How well do first-principles methods describe SrPtAs (P63/mmc)?

Lattice constant c
- calculated, r2SCAN: 9.048 Å
- calculated, LDA: 8.775 Å
- calculated, PBE: 9.099 Å
- lab: 8.951 Å (single crystal, 298 K, single-crystal X-ray diffraction)
- lab: 8.967 Å (modified Ni2In type)
- lab: 8.989 Å (powder X-ray diffraction)

Superconducting temperature
- calculated, PBEsol+SOC: 3.2 K
- calculated, isotropic Eliashberg theory in PBEsol: 4.2 K
- calculated, r2SCAN: 4.1 K
- calculated, PBEsol+SOC, by Allen and Dynes formula: 3.5 K
- calculated, r2SCAN, by Allen and Dynes formula: 4.4 K
- calculated, anisotropic Eliashberg theory in PBEsol: 4.5 K
- calculated, PBEsol+SOC, by McMillan's formula: 3.4 K
- calculated, r2SCAN, by McMillan's formula: 4.3 K
- lab: 2.4 K (by magnetisation, on a polycrystal)

Band gap
- calculated, PBE: 0.00 eV
- calculated, OFR2: 0.00 eV
- calculated, revPBE: 0.00 eV
- calculated, rSCAN: 0.00 eV
- calculated, optB88-vdW: 0.00 eV
- calculated, PBEsol: 0.00 eV
- calculated, r2SCAN+rVV10: 0.00 eV
- calculated, GAM: 0.00 eV
- calculated, HSE06: 0.00 eV
- calculated, LDA: 0.00 eV
- calculated, AM05: 0.00 eV
- calculated, r2SCAN: 0.00 eV
- calculated, WC: 0.00 eV
- calculated, PW91: 0.00 eV
- lab: 0 eV (a metal, no gap)

Lattice constant a
- calculated, r2SCAN: 4.261 Å
- calculated, LDA: 4.213 Å
- calculated, PBE: 4.295 Å
- lab: 4.245 Å (single crystal, 298 K, single-crystal X-ray diffraction)

Debye temperature
- calculated, r2SCAN: 235 K
- lab: 241 K (calorimetric, low-temperature heat capacity)
- lab: 208 K (calorimetric, low-temperature heat capacity)